Computed values

HSE06@PBE run on LiP5 [Pna2_1], (1 0 0) surface plane, thickness t = 10.5 Å finished: IP = 4.88 eV
SCAN run on tetragonal rutile SnO2, (1 1 0) surface plane, thickness t = 6.7 Å finished: IP = 8.12 eV; vs observed: SnO2 (P42/mnm): ionisation energy 7.9 eV (valence band maximum relative to vacuum)
HSE06@PBE run on phenacite-type Ge3N4, (0001) surface plane, thickness t = 6.2 Å finished: IP = 7.07 eV
PBE run on BaSnS2, (010) film, about 12 Å thick, with Pb for the outermost Ba finished: IP = 4.87 eV
PBE run on CsCNS, (100) surface slab, thickness ~8 Å, Se replacing the outermost S atoms finished: IP = 5.32 eV
vdW-DF-cx run on sinoite (Si2N2O), (0 1 0) surface plane, thickness t = 11.1 Å finished: IP = 6.64 eV
PBE run on cotunnite-type CaH2 [Pnma], (010) surface, 7.1 Å film finished: IP = 4.41 eV
PBEsol run on ZrSe2, sheet finished: IP = 5.53 eV
PBE run on WMoTeS3, sheet (remark: doubtful) finished: IP = 5.62 eV
MS2 run on romarchite (SnO), freestanding sheet, 2 monolayers finished: IP = 4.69 eV; vs observed: SnO (P4/nmm): ionisation energy 4.65 eV (film, p-type, measured in air, photoelectron spectroscopy in air)
PBEsol run on MgO [Fm-3m], (1 1 0) surface plane, thickness t = 7.4 Å finished: IP = 4.64 eV; vs observed: MgO (Fm-3m): ionisation energy 9.1 eV (UPS)
LDA run on 1T-PtSe2, freestanding sheet, 2 monolayers finished: IP = 5.05 eV
r2SCAN run on MgHg2STe2 [P3m1], (11-20) surface, 6.7 Å film finished: IP = 5.56 eV
PBE run on Pt2SSe3 [Pm], sheet, 2 layers (remark: doubtful) finished: IP = 5.32 eV
r²SCAN+rVV10 run on alpha-SnSe [Pnma], freestanding sheet, 4 monolayers finished: IP = 4.59 eV; vs observed: SnSe (orthorhombic (GeS-type, Pnma)): ionisation energy 4.92 eV ((100) face, XPS secondary cut-off)
HSE06@PBE run on orthorhombic MgSiN2 [Pna2_1], (0 1 0) surface plane, thickness t = 9.7 Å finished: IP = 6.42 eV
PBE+D3(BJ) run on α-quartz SiO2 [P3_221], (0001) surface plane, thickness t = 5.4 Å finished: IP = 8.00 eV; vs observed: SiO2 (amorphous): ionisation energy 9.4 eV
r2SCAN run on B1 ZnO, (1 1 0) surface plane, thickness t = 12.1 Å finished: IP = 5.28 eV; vs observed: ZnO (P63mc): ionisation energy 8 eV (approximate)
LDA run on TiZnAs2S8 [C2], freestanding sheet, thickness 1 layer finished: IP = 6.10 eV
WC run on AlGa2AsSb2 [Imm2], (0 1 0) surface plane, thickness t = 8.5 Å finished: IP = 4.59 eV
LDA run on W3S5Se [Cm], freestanding sheet, thickness 1 layer (remark: doubtful) finished: IP = 5.68 eV
PBE run on Ga5InP3As3 [P31m], (10-10) surface plane, thickness t = 6.0 Å finished: IP = 5.48 eV
PBE0@PBE run on LaNbO4 [I41/a], (001) surface, 8.6 Å film finished: IP = 8.42 eV
PBE+D3(BJ) run on Al2GaSb3, (11-20) surface slab, ~9 Å thick ({110} of the parent cubic lattice), outermost Sb replaced by P finished: IP = 4.91 eV
PBE run on GaInSSe, freestanding sheet (remark: doubtful) finished: IP = 6.04 eV
LDA run on AlInPAs [R3m], (11-20) surface plane, thickness t = 4.1 Å finished: IP = 5.71 eV
HSEsol run on CdI2-type SnSe2, freestanding sheet, 2 monolayers finished: IP = 6.51 eV
r2SCAN run on Pb2SSe [P4/nmm], (100) surface, 6.4 Å film finished: IP = 4.54 eV
HSE06@PBE run on Bi2Te2S [R3m], freestanding sheet, 2 monolayers (remark: doubtful) finished: IP = 4.85 eV
PBEsol run on zinc-blende GaP [F-43m], (1 1 0) surface plane, thickness t = 5.8 Å finished: IP = 5.40 eV; vs observed: ionisation energy 5.95 eV ((110) face)
LDA run on YOCl [P4/nmm], (1 0 1) surface plane, thickness t = 9.9 Å finished: IP = 6.67 eV
PBE run on ferroelectric TaLiO3, (11-20) surface plane, thickness t = 7.7 Å finished: IP = 6.91 eV